Computed values

GGA-PBE gives CuFeCoAu [Pmm2] (-0.8% biaxial strain in the (001) plane) an a of 2.960 Å, a unit cell dimension b of 3.001 Å, a unit cell dimension c of 6.047 Å, a mass density of 11.60 g/cm³, an average distance from each atom to its closest neighbor of 2.521 Å and a minimum first-shell distance around Au of 2.690 Å. GGA-PBEsol predicts that Pb3 S1 Se2 [P-3m1, No. 164] has an a of 4.265 Å, a unit cell dimension c of 10.46 Å, a mass density of 8.180 g/cm³ and an average distance from each atom to its closest neighbor of 3.004 Å. When Ag1 As1 Se2 (R-3m) at ambient pressure is measured, a = 3.915, c = 20.376 Å (diffraction). r²SCAN gives Ag1 As1 Se2 [R-3m, No. 166] (at 2 GPa) an a of 3.863 Å, a unit cell dimension c of 19.38 Å, a mass density of 6.777 g/cm³, an average distance from each atom to its closest neighbor of 2.732 Å, a minimum first-shell distance around As of 2.710 Å and a distance from arsenic to the furthest atom in its first coordination sphere of 2.710 Å. GGA-PBEsol gives Ge5Sn [P2/m] (-1.2% biaxial strain in the (001) plane) an a of 7.066 Å, a unit cell dimension b of 4.074 Å, a unit cell dimension c of 10.15 Å, a mass density of 5.475 g/cm³, an average distance from each atom to its closest neighbor of 2.480 Å and a minimum first-shell distance around Ge of 2.447 Å. GGA-PBE predicts that Fe1 Ni3 [I4/mmm, No. 139] has an a of 3.540 Å, a unit cell dimension c of 7.083 Å, a mass density of 8.678 g/cm³ and an average distance from each atom to its closest neighbor of 2.503 Å. GGA-PBEsol gives As1 P5 Ta6 [P-62m, No. 189] (+2% uniaxial strain along [0001]) an a of 5.629 Å, a unit cell dimension c of 6.880 Å, a mass density of 11.57 g/cm³, an average distance from each atom to its closest neighbor of 2.525 Å, a minimum first-shell distance around P of 2.512 Å and a distance from phosphorus to the furthest atom in its first coordination sphere of 2.549 Å. rev-vdW-DF2 predicts that S4 Sn2 W1 Zr1 [P-6m2, No. 187] has an a of 3.344 Å, a unit cell dimension c of 18.25 Å, a mass density of 6.020 g/cm³, an average distance from each atom to its closest neighbor of 2.526 Å, a minimum first-shell distance around Zr of 2.549 Å and a distance from zirconium to the furthest atom in its first coordination sphere of 2.549 Å. PBE+U gives Cs4MgNi3F12 [R-3m] an a of 6.160 Å and a unit cell dimension c of 29.81 Å. GGA-PBEsol gives Mo1 N2 Ti1 [Pmm2, No. 25] (+2% biaxial strain in the (100) plane) an a of 2.734 Å, a unit cell dimension b of 2.902 Å, a unit cell dimension c of 5.008 Å, a mass density of 7.181 g/cm³, an average distance from each atom to its closest neighbor of 2.149 Å and a minimum first-shell distance around N of 2.146 Å. GGA-PBEsol gives CoAuRuAl [Pmmm] (at 9 GPa) an a of 3.959 Å, a unit cell dimension b of 3.314 Å, a unit cell dimension c of 3.976 Å, a mass density of 12.22 g/cm³, an average distance from each atom to its closest neighbor of 2.582 Å and a mean Co-site bond distance (CN = 12) of 2.658 Å. GGA-PBEsol predicts that TaCr3Si4 [R3] (+1% uniaxial strain along [0001]) has an a of 6.548 Å, a unit cell dimension c of 8.322 Å, a mass density of 7.243 g/cm³, an average distance from each atom to its closest neighbor of 2.343 Å, a minimum first-shell distance around Si of 2.298 Å and a distance from silicon to the furthest atom in its first coordination sphere of 3.059 Å. PBE+U predicts that Cr1 Fe4 Ni1 O8 [Imm2, No. 44] has an a of 6.150 Å, a unit cell dimension b of 6.216 Å and a unit cell dimension c of 8.195 Å. GGA-PBEsol predicts that Ir1 O4 Rh1 [Cmmm, No. 65] has an a of 6.297 Å, a unit cell dimension b of 6.351 Å, a unit cell dimension c of 3.117 Å, a mass density of 9.567 g/cm³, an average distance from each atom to its closest neighbor of 1.945 Å and a minimum first-shell distance around Rh of 1.967 Å. r²SCAN predicts that BaSrNb2O6 [P4/mmm] (at 20 GPa) has an a of 3.951 Å, a unit cell dimension c of 7.897 Å, a mass density of 6.824 g/cm³, an average distance from each atom to its closest neighbor of 2.130 Å, a minimum first-shell distance around Nb of 1.951 Å and a distance from niobium to the furthest atom in its first coordination sphere of 1.998 Å. GGA-PBE predicts that Al1 As2 Ga3 P2 [R3m, No. 160] has an a of 3.976 Å, a unit cell dimension c of 38.98 Å, a mass density of 4.180 g/cm³ and an average distance from each atom to its closest neighbor of 2.415 Å. PBE+D3(BJ) gives InGa3TeSe3 [P3m1] (at 6 GPa) an a of 3.744 Å, a unit cell dimension c of 15.50 Å, a mass density of 6.078 g/cm³, an average distance from each atom to its closest neighbor of 2.482 Å, a minimum first-shell distance around Te of 2.744 Å and a distance from tellurium to the furthest atom in its first coordination sphere of 2.744 Å. r²SCAN gives Cd4P6ICl [C2] an a of 8.191 Å, a unit cell dimension b of 9.226 Å, a unit cell dimension c of 7.567 Å, a mass density of 4.705 g/cm³, an average distance from each atom to its closest neighbor of 2.432 Å and a β angle of the conventional unit cell of 99.98 deg. GGA-PBE gives N4 P1 Sc5 [C2/m, No. 12] (-1% uniaxial strain along [010]) an a of 10.95 Å, a unit cell dimension b of 3.209 Å, a unit cell dimension c of 8.415 Å, a mass density of 3.992 g/cm³, an average distance from each atom to its closest neighbor of 2.238 Å and a minimum first-shell distance around P of 2.545 Å. GGA-PBE predicts that Gd1 In1 N2 [R-3m, No. 166] (+3% biaxial strain in the (0001) plane) has an a of 3.587 Å, a unit cell dimension c of 15.96 Å, a mass density of 8.406 g/cm³, an average distance from each atom to its closest neighbor of 2.460 Å, a minimum first-shell distance around N of 2.458 Å and a distance from nitrogen to the furthest atom in its first coordination sphere of 2.465 Å. GGA-PBEsol predicts that S1 Sn8 Te7 [Pmmm, No. 47] (-3% biaxial strain in the (100) plane) has an a of 4.484 Å, a unit cell dimension b of 8.498 Å, a unit cell dimension c of 12.07 Å, a mass density of 6.768 g/cm³, an average distance from each atom to its closest neighbor of 2.984 Å and a minimum first-shell distance around Sn of 2.853 Å. PBE+U gives CaNi2P2O8 [P-3] an a of 5.112 Å and a unit cell dimension c of 7.824 Å. DFT-LDA gives Ti5Nb3 [Pm] an a of 5.197 Å, a unit cell dimension b of 2.712 Å, a unit cell dimension c of 9.370 Å, a mass density of 6.514 g/cm³, an average distance from each atom to its closest neighbor of 2.695 Å and a β angle of the conventional unit cell of 90.48 deg. rev-vdW-DF2 gives PbGeCSi [P3m1] (at 6 GPa) an a of 3.500 Å, a unit cell dimension c of 21.18 Å, a mass density of 7.093 g/cm³, an average distance from each atom to its closest neighbor of 2.196 Å, a minimum first-shell distance around Ge of 2.281 Å and a distance from germanium to the furthest atom in its first coordination sphere of 2.416 Å. GGA-PBEsol predicts that Hf1 O8 V3 [Pmmm, No. 47] (+1.5% biaxial strain in the (001) plane) has an a of 3.002 Å, a unit cell dimension b of 6.628 Å, a unit cell dimension c of 6.504 Å, a mass density of 5.893 g/cm³, an average distance from each atom to its closest neighbor of 1.954 Å and a minimum first-shell distance around V of 1.915 Å.